Crystal  Symmetry  experiment  Method  Remark  Energy of formation [eV/atom]
TiMoPtAl3  #38  -  DFT (r2SCAN)  -  -0.6
Ti3Ir2ZnGaAl2  #38  -  DFT (r2SCAN)  -  -0.7
Al6PAs5  #21  -  DFT (r2SCAN)  -  -0.7
La3AuGa2  #123  -  DFT (LDA)  -  -0.6
CdAlSiN3  #4  -  DFT (r2SCAN)  -  -1.0
Y4Sc2C3  #12  -  PET-MAD-S 1.6 (machine-learned potential)  -  -0.5
TiPd3  #139  TiPd3 (P63/mmc): formation enthalpy -260 kJ/mol  r²SCAN+SOC  -  -0.6
Sc6AsPS4  #12  -  SOGGA11  -  -1.9
CsLiZnTe2  #156  -  SevenNet-l3i5 (machine-learned potential)  -  -0.8
Pb3SiO6  #148  -  TPSS  doubtful: it includes the strain energy of another functional's geometry  -1.4
Nb4N4SO3  #1  -  DFT (LDA)  -  -1.7
OsPt4  #87  -  RPA@r²SCAN  -  0.1
Zr2SSeTe2  #156  -  HSE06+D3(BJ)  -  -1.4
CoNiAgIr  #25  -  DFT (r2SCAN)  -  0.3
BaPbTe2  R3m  -  SCAN  -  -1.1
CoMn  #221  -  DFT (r2SCAN)  -  -0.1